Simulation summary

- orthorhombic SnSi<sub>3</sub>CGe<sub>3</sub> (Pmm2), neutral antisite tin on the silicon sublattice (Sn<sub>Si</sub>) (next to 2 C), 32-site supercell: DFT-PBEsol average DOS within approximately ±0.4 eV of the Fermi level 0.198 states/eV per atom
- BiSb<sub>3</sub>Se<sub>2</sub>TeS<sub>3</sub>, free-standing 2D crystal: DFT-PBE (remark: doubtful) electron affinity χ 4.52 eV
- CdHgS2 (P3m1), (11-20) surface, 8.3 Å film: r2SCAN+rVV10 calculated smallest valence-to-conduction band gap at the same k-point 1.692 eV
- tetragonal FePt<sub>2</sub>Ni (P4/mmm), palladium replacing nickel (Pd<sub>Ni</sub>), 1 out of 8: DFT-r2SCAN (remark: not the ground state) average DOS within approximately ±0.4 eV of the Fermi level 0.595 states/eV per atom, near-E<sub>F</sub> spin polarization -49.18 %, total magnetization of the cell 39.81 μB, largest on-site spin moment 3.427 μB
- diamond cubic elemental silicon(001) slab (Fd-3m), 9.5 Å slab, dangling bonds saturated with H: GLLB-SC calculated smallest valence-to-conduction band gap at the same k-point 2.146 eV [experimental value: bulk Si (diamond, Fd-3m): smallest direct gap 3.4 eV (approximate)]
- trigonal AlBN<sub>2</sub>(11-20) slab (P3m1), film thickness 5.7 Å: DFT (LDA) calculated smallest valence-to-conduction band gap at the same k-point 2.399 eV
- chalcopyrite magnesium silicon arsenide, neutral silicon self-interstitial (Si<sub>i</sub>), 32-site supercell: HSE06+D3(BJ) calculated max. energy gap near E<sub>F</sub> 1.372 eV, calculated gap between the highest occupied and lowest unoccupied levels 1.372 eV [experimental value: undoped MgSiAs2 (I-42d): optical gap 1.83 eV (at an unstated temperature)]
- trigonal PtSeS (P3m1), neutral antisite sulfur on the selenium sublattice (S<sub>Se</sub>) (site 2 of 3), 36-atom supercell, elemental reference states: r2SCAN+D3(BJ) formation energy -0.12 eV
- Si3Ge5 (P-43m): GFN1-xTB (tight binding) Hill-averaged shear modulus G<sub>H</sub> 37.49 GPa, Young's modulus (Voigt–Reuss–Hill average) 96.22 GPa, alloy formation energy referenced to the Fd-3m phases of silicon and germanium -46.40 meV per atom, ν<sub>VRH</sub> 0.283, hardness (Vickers, empirical estimate) 5.662 GPa, polycrystalline longitudinal elastic wave velocity v<sub>l</sub> 5.591 km s⁻¹
- rhombohedral GeSi<sub>3</sub> (R3m), neutral germanium vacancy (V<sub>Ge</sub>), +1.5% equibiaxial strain in (0001) ∥ cubic {111}, supercell size: 28 atoms: vdW-DF-cx calculated max. energy gap near E<sub>F</sub> 0.508 eV, calculated gap between the highest occupied and lowest unoccupied levels 0.000 eV
- wurtzite zinc monoxide(10-10) slab (P6<sub>3</sub>mc), film thickness 5.7 Å: DFT-PBEsol (remark: doubtful: it includes the strain energy of another functional's geometry) surface energy σ 0.86 J/m^2
- orthorhombic MgCdZn<sub>3</sub>Se<sub>5</sub> (Imm2), neutral selenium vacancy (V<sub>Se</sub>) (site 2 of 5), 30-atom supercell, elemental reference states: DFT (LDA) (remark: doubtful: it includes the strain energy of another functional's geometry) formation energy 3.68 eV
- monoclinic NbVO<sub>5</sub>(010) slab (Cm), film thickness 3.7 Å: SCAN electron affinity χ 4.70 eV
- trigonal WMoTe<sub>4</sub> (P-3m1), bismuth replacing tellurium (Bi<sub>Te</sub>) (site 3 of 4), 1 out of 24: DFT (LDA) (remark: doubtful) total magnetization of the cell 0.002 μB, largest on-site spin moment 0.000 μB
- tetragonal CuO (copper monoxide) (P4<sub>2</sub>/mmc), (101) slab, film thickness 5.0 Å: DFT-PBEsol average DOS within approximately ±0.2 eV of the Fermi level 0.629 states/eV per atom
- HfO2 (P42/nmc), (100) surface, 3.6 Å film: DFT-r2SCAN average nearest-neighbour interatomic distance 1.982 Å, slab thickness between the outermost nuclei 1.874 Å, separation of the closest pair of atoms 1.982 Å